Calculated properties

HSEsol predicts that YFe2S6 [P-31m] has a maximum local spin moment of 0.530 μ_B.
DFT (LDA) gives Mn2InAl [P4/mmm] (remark: doubtful: the cells may differ in a second way, such as a distortion that only some of them made, so their differences needn't come from the stated change) a maximum local spin moment of 2.699 μ_B.
DFT-r2SCAN predicts that L12 PtNi3 [Pm-3m] (+3.6% shear, axes [110] and [001]) has a maximum local spin moment of 0.850 μ_B.
DFT-r2SCAN predicts that Nb3Co8Pt [P3m1] (at 12 GPa) has a maximum local spin moment of 1.532 μ_B.
CAM-B3LYP gives Ho2CN2O2 [P-3m1] (at 20 GPa) a maximum local spin moment of 3.917 μ_B.
DFT (LDA) predicts that monoclinic Sn2MnSe3S3 [Cm] (ε_biax = +1.5% in the (001) plane) has a maximum local spin moment of 2.923 μ_B.
EV93 predicts that Na3Mn2BiO6 [C2] has a maximum local spin moment of 3.583 μ_B.
r2SCAN+rVV10 predicts that trigonal LaMnSbO6 [P312] (ε_biax = -2% in the (0001) plane) has a maximum local spin moment of 2.614 μ_B, an element-resolved orbital moment for the most magnetic element of -0.017 μ_B, a strain energy of 10.04 meV/atom and a mean biaxial stress (tension positive) of -6.218 GPa.
DFT-PBEsol predicts that monoclinic Cs2CaMn2Te4 [C2/m] (ε_biax = +2.4% in the (010) plane) has a maximum local spin moment of 3.956 μ_B, a strain energy of 5.095 meV/atom and a mean biaxial stress (tension positive) of 0.983 GPa.
HSE12 gives VBr2Cl [Ama2] (on the lattice of TiBr2Cl) a maximum local spin moment of 1.856 μ_B.
DFT-HSE06 gives tetragonal Lu2Fe2O3Se2 [I4/mmm] a maximum local spin moment of 3.209 μ_B.
WC predicts that GdKSe2 [R-3m] (on the lattice of GdTlSe2) has a maximum local spin moment of 6.931 μ_B.
TASK predicts that rhombohedral BiTl2FeO6 [R3] (remark: not the ground state) has a maximum local spin moment of 4.230 μ_B.
As measured, MnGeO3 (R-3) has an ordered moment of 4.6 μB (for Mn, at 4.2 K, by neutron diffraction, on a powder). DFT-PBEsol predicts that ilmenite-type MnGeO3 [R-3] (-1% biaxial strain in the (0001) plane) has a maximum local spin moment of 4.267 μ_B, a strain energy of 2.401 meV/atom and a mean biaxial stress (tension positive) of -3.581 GPa.
DFT-HSE06 gives monoclinic V4Cd5O12 [C2/c] (at the lattice parameters of V4Mn5O12) a maximum local spin moment of 1.613 μ_B.
DFT-HSE06 predicts that tetragonal Rb2CoF4 [I4/mmm] (ferromagnetic (101) sheets with alternating magnetization) has a maximum local spin moment of 2.765 μ_B.
rev-vdW-DF2 predicts that CoFCl [P21/m] (spins 90° spiral) has a maximum local spin moment of 2.460 μ_B and an energy referenced to the solution from a parallel initial spin alignment of 78.23 meV per Co atom.
DFT-r2SCAN gives NaCuMnSe2 [Cm] (+1.6% biaxial strain in the (001) plane) a maximum local spin moment of 4.268 μ_B, a strain energy of 3.208 meV/atom and a mean biaxial stress (tension positive) of 1.558 GPa.
GAM predicts that Na2UF6 [P321] has a maximum local spin moment of 1.997 μ_B.
r2SCAN0 predicts that α-O [C2/m] (ε_biax = -1.5% in the (100) plane) has a maximum local spin moment of 0.851 μ_B.
DFT-r2SCAN gives orthorhombic Cs2RbMnO4 [Imm2] (all spins aligned parallel) a maximum local spin moment of 1.690 μ_B.
PBE+U predicts that La3FeO6 [Cmc21] has a maximum local spin moment of 4.160 μ_B.
DFT-r2SCAN gives FrCrS2 [R-3m] (spins up-up-down-down) a maximum local spin moment of 2.825 μ_B and a ΔE relative to the FM-initialised state of 56.91 meV per Cr atom.
DFT-HSE06 predicts that trigonal KYNiCl6 [P312] has a maximum local spin moment of 1.617 μ_B.